Computed values

[DFT (PBEsol)] AgCu3Al2 intermetallic (space group #156), (11-20) surface plane, 5.5 Å slab (remark: doubtful: this method may have relaxed the cell to another structure than the given one): work function φ = 4.2 eV
[vdW-DF3-opt1] LaRhPdIn2 (space group P4/nmm), (100) surface, 6.8 Å film: work function φ = 3.9 eV
[r²SCAN+rVV10] V3C2 (vanadium carbide) (space group #63), (010) surface plane, 18.6 Å slab: work function φ = 4.8 eV
[DFT (r2SCAN)] Y6Bi3TeSe2(010) surface (space group #12), 12.8 Å slab: work function φ = 3.2 eV
[hybrid DFT (HSE06)] Ag3TeS3 (space group P21/m), (001) surface, 8.1 Å film: work function φ = 5.3 eV
[hybrid DFT (HSE06)] ScNiGa2 intermetallic (space group #63), (010) surface plane, 4.7 Å slab: work function φ = 3.7 eV
[HSEsol] Mg4NiAu2 intermetallic (space group #166), (10-10) surface plane, 6.4 Å slab: work function φ = 3.7 eV
[DFT (r2SCAN)] Ni6In2N (nickel indium nitride) (space group #225), (111) surface plane, 13.0 Å slab: work function φ = 4.8 eV
[hybrid DFT (HSE06)] W3Cr2 intermetallic (space group #123), (110) surface plane, 8.6 Å slab: work function φ = 4.9 eV
[vdW-DF-cx] titanium(IV) telluride (space group #186), sheet, thickness of 4 layers: work function φ = 5.1 eV [lab value: TiTe2 (1T-CdI2 type, P-3m1): work function 5.5 eV ((001) face, very-low-energy electron diffraction)]
[WC] SrPtIn4 intermetallic (space group #63), (110) surface plane, 4.4 Å slab: work function φ = 3.4 eV
[SCAN+rVV10] NiCuSn2 intermetallic (space group #164), (11-20) surface plane, 8.0 Å slab: work function φ = 4.7 eV